Calculated properties

Formula  Symmetry  System  measured  Functional  Remark  Cell volume per atom [Å³ per atom]
YTaReZn  No. 216  -  -  DFT (PBEsol)  -  18
Ru2NiAl3  No. 47  -  -  PET-MAD-S 1.6 (machine-learned potential)  -  13
InGaN2  P3m1  at 9 GPa  -  PET-OMAD-S (machine-learned potential)  -  13
NiAg3  No. 221  -  -  AM05  -  15
TiSnSe4  P3m1  -  -  PET-MAD-S 1.6+D3(BJ) (machine-learned potential)  -  24
Ag2InSn  No. 156  -0.8% equibiaxial strain in (0001)  -  DFT (PBEsol)  -  21
ZrTiSi4  F222  +0.8% biaxial strain in the (010) plane  -  PET-OMat-S (machine-learned potential)  -  16
ordered InAs0.75Sb0.25  No. 8  -  -  DFT (PBEsol)  -  30
BeSeO4  No. 82  -  -  MACE-MPA-0 (machine-learned potential)  -  14
Au3In2Sn  No. 12  -  -  DFT (PBE)  doubtful: it relaxed to a cell whose proportions differ from the given one's by over 8%  22
WCrO6  No. 103  under an applied pressure of 2.5 GPa  -  DFT (PBEsol)  -  12
ZrAgZnC2  No. 119  -  -  DFT (r2SCAN)  -  19
Mo3SnS8  No. 187  -0.5% equibiaxial strain in (0001)  -  rev-vdW-DF2  -  19
BaCuF4  No. 36  -  volume = 14.46 Å³/atom (diffraction)  DFT (PBEsol)  -  14
Cu2InGaO4  No. 164  +1% equibiaxial strain in (10-10)  -  DFT (PBE)  -  13
ordered In0.5Ga0.5P  No. 156  -  -  DFT (PBEsol)  -  23
GePb5C5Sn  No. 8  +1% equibiaxial strain in (001)  -  PBE+D3  -  21
BiScO3  No. 161  -  BiScO3 (C2): volume = 13.73 Å³/atom (diffraction)  MACE-MPA-0 (machine-learned potential)  -  14
BiTiO3  No. 160  -  -  DFT (PBE)  -  13
ordered W0.25Mo0.75N  No. 187  -1.5% [0001] uniaxial strain  -  DFT (PBEsol)  -  10
ordered Hf0.25Zr0.75N  No. 187  -  -  DFT (PBE)  -  12
Mg2GeO4  No. 164  +1.6% [11-20] uniaxial strain  unstrained Mg2GeO4 (Fd-3m): volume = 10.01 Å³/atom (diffraction)  DFT (r2SCAN)  -  11
SnWO5  Pm  -1% biaxial strain in the (001) plane  -  PET-OMat-S (machine-learned potential)  -  14
Y6GaAlN8  No. 156  -  -  DFT (PBEsol)  -  15